Calculated properties

Within PBEsol, Sr2HfZrO6 (space group P4/mmm) is found to have a ΔE_f of -3.35 eV per atom.
Sn₁₃Mn₄Tb₄Ca₃ (space group P4/m) was studied in PBE, where its ΔE_f equals -0.38 eV per atom.
Within r2SCAN+rVV10, La₂Si₂O₇ (space group Fd3̄m) is found to have a ΔE_f of -3.15 eV per atom.
Within Tersoff (force field), SiGe (space group Ama2) (+1.5% shear strain between [001] and [010]) is found to have an E(ε) − E(0) of 1.026 meV per atom and a σ_shear of 1.030 GPa.
Within SevenNet-0 (machine-learned potential), MoLaP₃ (space group Ama2) (remark: doubtful: it relaxed to a cell whose proportions differ from the given one's by over 8%) is found to have a ΔE_f of -0.56 eV per atom.
Within PBEsol, Co₂Li (space group P6₃/mmc) (ISPIN = 1) is found to have a total energy with respect to the ferromagnetically initialised solution of 118.6 meV per Co atom.
Within LDA, Al₂GaP₃ (space group I4̄m2) (remark: doubtful: it includes the strain energy of another functional's geometry) is found to have a relative energy E_rel (reference: C222 ordering) of -0.789 meV per atom.
FeVO4 (space group Cmmm) was studied in SevenNet-0 (machine-learned potential), where its bulk modulus equals 143 GPa. When FeVO4 (P2/c) is measured, the bulk modulus is 174 GPa (high-pressure powder XRD).
Within PBE, ZnCdTe₂ (space group R3m) is found to have a lowest zone-centre optic mode frequency (negative when imaginary) of 32.83 1/cm.
Within WC, FeCoNi (space group I4mm) is found to have an average DOS within approximately ±0.2 eV of the Fermi level of 1.136 states/eV per atom, a mean carrier speed at the Fermi energy of 2.642 10⁵ m/s, a degree of spin polarisation around E_F of -64.21 % and a maximum spin magnetic moment on a single atom of 2.464 μ_B.
WN (space group P6₃/mmc) (under an applied pressure of 8 GPa) was studied in PBE, where its V/N equals 10.0 Å^3/atom. As measured, WN (P-6m2) at ambient pressure has a volume of 10.23 Å³/atom (diffraction).
ReMo₃S₅Se₃ (space group P3m1) (+2% axial strain in the [11̄00] direction) was studied in PBE+D3(BJ), where its V/N equals 18.4 Å^3/atom.
Within r2SCAN, Ni₆Pd₂Ge₇Si (space group Pm) is found to have an a-axis length of 5.438 Å, a b-axis length of 3.449 Å, a c lattice constant of 11.80 Å, a density of 8.263 g/cm3, an average nearest-neighbor distance ⟨d_NN⟩ of 2.351 Å and a lattice angle β of the conventional cell of 90.27 degrees.
löllingite-type RuAs₂ was studied in PBEsol, where its arithmetic mean of the Voigt and Reuss shear moduli equals 114.9 GPa, its VRH-averaged elastic modulus E equals 281.4 GPa, its VRH Poisson's ratio equals 0.224, its longitudinal sound velocity v_l (polycrystalline) equals 6.209 km s⁻¹ and its aggregate shear-wave velocity V_S equals 3.703 km s⁻¹.
Within PBE, Zn₅Mg₃O₈ (space group Imm2) ((010)-plane biaxial strain: +1.5%) is found to have an a-axis length of 6.687 Å, a b-axis length of 7.793 Å, a c lattice constant of 8.020 Å, a density of 4.194 g/cm3, an average nearest-neighbor distance ⟨d_NN⟩ of 1.982 Å and a shortest O nearest-neighbour distance of 1.979 Å.
Ta₂NaKO₆ (space group P4/mmm) was studied in RPBE (remark: doubtful), where its directional harmonic mean hole mass ⟨1/m_h*⟩⁻¹ equals 1.567 m_e.
Within SCAN, α-MgSO₄ (-0.75% axial strain in the [010] direction) is found to have an electron effective mass of 0.49 m_e.
Ga₂O₃ (space group R3̄c) (using the Sc₂O₃ cell parameters) was studied in PBE, where its directional harmonic mean hole mass ⟨1/m_h*⟩⁻¹ equals 1.593 m_e.
Within PBE+D3, MgLi₃ (space group Fm3̄m) (remark: doubtful; without LO-TO splitting) is found to have a highest Γ-point phonon frequency of 349 1/cm.
Ta2NbPO2 (space group Pm) was studied in r2SCAN, where its average DOS within approximately ±0.2 eV of the Fermi level equals 0.341 states/eV per atom.
CuBa₂Se₃ (space group P6̄) was studied in MS2 (remark: doubtful: it includes the strain energy of another functional's geometry), where its ΔE_f equals -1.06 eV per atom.
Pb₂Ca (space group P6₃/mmc) ((0001)-plane biaxial strain: -2%) was studied in r2SCAN+SOC, where its average DOS within approximately ±0.2 eV of the Fermi level equals 0.389 states/eV per atom, its E(ε) − E(0) equals 7.967 meV per atom and its mean in-plane stress (negative in compression) equals -1.727 GPa.
ZrSe₂ (space group P3̄m1) was studied in LDA (remark: without LO-TO splitting), where its highest Γ-point phonon frequency equals 250 1/cm.
Within HSE06@PBE, CdS (space group P6₃mc) (using the CdSe cell parameters) is found to have a calculated E_g^dir of 1.612 eV. In experiments on unstrained CdS (P63mc), the band gap is 2.53 eV (298 K).
ZnGaPS (space group R3m) was studied in HSE06@PBE, where its calculated band gap equals 2.78 eV.
Within PET-OMat-S (machine-learned potential), BN (space group Fmm2) (remark: doubtful: it includes the strain energy of another functional's geometry) is found to have a ΔE_f of -1.31 eV per atom. Experimentally, BN (hexagonal (α, graphite-like), P63/mmc) has a formation enthalpy of -252.3 kJ/mol, or -1.307 eV/atom.
WMoNi₂Si₈ (space group C222) was studied in PBE, where its density equals 6.458 g/cm3, its average nearest-neighbor distance ⟨d_NN⟩ equals 2.551 Å, its a-axis length equals 8.002 Å, its b-axis length equals 8.996 Å, its c lattice constant equals 4.442 Å and its mean bond length between the Ni site and its 14 nearest neighbours equals 2.779 Å.
Within PET-MAD-S 1.6 (machine-learned potential), Zn₂SeTe (space group R3̄m) is found to have a bulk modulus of 68 GPa.
Within PBEsol, LuTaO4 (space group P-4m2) is found to have a calculated E_g^dir of 2.651 eV.
MnI₂ (space group P4/mmm) was studied in PBE+D3(BJ) (remark: not the ground state; doubtful), where its c lattice constant equals 4.255 Å.
Within PBEsol, YGa2 (space group P6/mmm) is found to have a V/N of 20.2 Å^3/atom. Experiment gives it a volume of 21.05 Å³/atom (diffraction).
A 2D form of PtZrS₄ (+0.8% uniaxial strain along the shortest lattice vector) was studied in PBE, where its E(ε) − E(0) equals 0.565 meV per atom and its uniaxial stress (tension positive) equals 0.677 N/m.